{"formula": "SnPbSi", "sg": "P3m1, trigonal", "xc": "SevenNet-l3i5 (machine-learned potential)", "remark": "doubtful: it relaxed to a cell whose proportions differ from the given one's by over 8%", "shear modulus (VRH average) [GPa]": 10.67, "Young's modulus (Voigt–Reuss–Hill average) [GPa]": 29.30, "elastic tensor component C11 [GPa]": 53.02, "elastic tensor component C12 [GPa]": 30.35, "elastic tensor component C13 [GPa]": 30.29, "elastic tensor component C33 [GPa]": 59.58}
{"formula": "SrIr2As2", "sg": "I4/mmm, tetragonal", "xc": "DFT (PBEsol)", "bulk modulus K [GPa]": 101}
{"formula": "CoPt2Pd", "sg": "P4/mmm, tetragonal", "xc": "EAM (force field)", "elastic tensor component C44 [GPa]": 86.86, "Poisson's ratio from the Hill-averaged bulk and shear moduli": 0.382, "v_L (polycrystal) [km s⁻¹]": 4.497, "polycrystalline transverse sound velocity [km s⁻¹]": 1.965, "Debye temperature Θ_D from the average sound velocity [K]": 275.4}
{"formula": "K2Tl3InCl6", "sg": "C2, monoclinic", "xc": "DFT (PBEsol)", "calculated minimum direct band gap [eV]": 2.563}
{"formula": "LaInS2", "sg": "R-3m, rhombohedral", "xc": "MACE-MPA-0 (machine-learned potential)", "elastic tensor component C44 [GPa]": 11.83, "Poisson's ratio from the Hill-averaged bulk and shear moduli": 0.286, "v_L (polycrystal) [km s⁻¹]": 3.565, "polycrystalline transverse sound velocity [km s⁻¹]": 1.950, "Debye temperature Θ_D from the average sound velocity [K]": 208.3}
{"formula": "MgCdZnO3", "sg": "P3m1, trigonal", "case": "at p = 15 GPa", "xc": "r2SCAN meta-GGA", "volume [Å^3/atom]": 12}
{"formula": "ZrMnCoGe", "sg": "F-43m, cubic", "case": "biaxial ε_∥ = +1.5%, (001) plane", "xc": "TASK", "calculated VBM–CBM gap [eV]": 0.2}
{"formula": "iridarsenite (iridium diarsenide)", "sg": "P21/c, monoclinic", "xc": "evGW0@r²SCAN", "calculated VBM–CBM gap [eV]": 1.3, "measured": "optical gap = 1.0 eV (298 K, approximate)"}
{"formula": "YAu2", "sg": "I4/mmm, tetragonal", "case": "lattice fixed to that of HfAu2", "xc": "LDA (VWN)", "average DOS within approximately ±0.2 eV of the Fermi level [states/eV per atom]": 0.330, "average v_F [10⁵ m/s]": 6.971}
{"formula": "K2CdSnS4", "sg": "C2, monoclinic", "xc": "SevenNet-l3i5 (machine-learned potential)", "bulk modulus K [GPa]": 21}
{"formula": "MgPdCuGa", "sg": "F-43m", "xc": "SG4", "bulk modulus K [GPa]": 121}
{"formula": "In3Al2N4As", "sg": "R3m", "xc": "PET-OMat-S (machine-learned potential)", "E_form [eV atom⁻¹]": -0.3}
{"formula": "Be3MgSeTe3", "sg": "R3m, rhombohedral", "case": "uniaxially strained by -1.6% along [0001]", "xc": "PET-OMat-S (machine-learned potential)", "remark": "without LO-TO splitting", "highest phonon wavenumber at q = 0 (without LO–TO splitting) [cm^-1]": 538}
{"formula": "SrHfV2O8", "sg": "C2/m, monoclinic", "xc": "PET-OMat-S (machine-learned potential)", "bulk modulus K [GPa]": 55}
{"formula": "TiPt2S3Se3", "sg": "Cm, monoclinic", "case": "lattice fixed to that of HfPt2S3Se3", "xc": "HISS+SOC", "calculated VBM–CBM gap [eV]": 1.4}
{"formula": "BaCdPt2O6", "sg": "Amm2", "xc": "r2SCAN meta-GGA", "volumetric mass density [g/cc]": 9.705, "mean NN distance [Å]": 2.115, "a [Å]": 7.607, "length of lattice vector b [Å]": 3.196, "c-axis lattice parameter [Å]": 10.36, "average nearest-neighbor distance at the 8-coordinate Cd site [Å]": 2.493}
{"formula": "In2MnZnF6", "sg": "Fm-3m", "case": "+2% biaxial strain in the (110) plane", "xc": "r2SCAN meta-GGA", "volume [Å^3/atom]": 15}
{"formula": "Ga4CO4", "sg": "Cmc21, orthorhombic", "xc": "DFT (PBEsol)", "average ε_∞": 4.096, "direction-averaged n(0)": 2.024}
{"formula": "NaMgAsO4", "sg": "I-4", "case": "at 20 GPa", "xc": "DFT (PBEsol)", "remark": "doubtful: two programs disagree under PBEsol", "calculated VBM–CBM gap [eV]": 4.0}
{"formula": "lanthanum niobate (LaNbO4)", "sg": "I41/a, tetragonal", "xc": "r2SCAN meta-GGA", "E_form [eV atom⁻¹]": -3.5}
{"formula": "Lu3CuO6", "sg": "P-1, triclinic", "xc": "HSE12", "lowest zone-center optical phonon frequency (negative if imaginary) [cm^-1]": 90.08}
{"formula": "KCoTe2", "sg": "R3m, rhombohedral", "xc": "ωB97X", "calculated VBM–CBM gap [eV]": 4.6}
{"formula": "AlB2-type hafnium diboride", "sg": "P6/mmm, hexagonal", "xc": "HSE06 hybrid DFT", "volume [Å^3/atom]": 10, "measured": "volume = 9.90 Å³/atom (diffraction)"}
{"formula": "RuRh7", "sg": "Fm-3m, cubic", "xc": "revTPSS", "remark": "doubtful", "average DOS within approximately ±0.2 eV of the Fermi level [states/eV per atom]": 1.246}
{"formula": "MgSnTe2", "sg": "R-3m, rhombohedral", "case": "at p = 2 GPa", "xc": "DFT (PBEsol)", "average DOS within approximately ±0.2 eV of the Fermi level [states/eV per atom]": 0.035}
{"formula": "Ba2SrMg", "sg": "F-43m, cubic", "xc": "DFT (PBEsol)", "calculated VBM–CBM gap [eV]": 0.0}
{"formula": "Hg4S2SeTe", "sg": "I-42m, tetragonal", "xc": "Stillinger-Weber (force field)", "bulk modulus K [GPa]": 56}
{"formula": "W6IrAl", "sg": "Pm-3, cubic", "xc": "AM05", "E_form [eV atom⁻¹]": -0.1}
{"formula": "CaYSeS", "sg": "R3m, rhombohedral", "xc": "HSE12s", "calculated VBM–CBM gap [eV]": 0.0}
{"formula": "Zr2Cu3Ga", "sg": "R-3m, rhombohedral", "xc": "r2SCAN meta-GGA", "volumetric mass density [g/cc]": 7.872, "mean NN distance [Å]": 2.689, "a [Å]": 5.101, "c-axis lattice parameter [Å]": 12.43, "average nearest-neighbor distance at the 16-coordinate Zr site [Å]": 3.019}
{"formula": "magnesium orthogermanate (Mg2GeO4)", "sg": "Imma, orthorhombic", "xc": "GAM", "calculated VBM–CBM gap [eV]": 3.0, "measured": "Mg2GeO4 (spinel, Fd-3m): optical gap = 5.1 eV (film, spectroscopic ellipsometry)"}
{"formula": "LaZrNi2Ge2", "sg": "P-3m1, trigonal", "xc": "DFT-LDA", "E_form [eV atom⁻¹]": -0.8}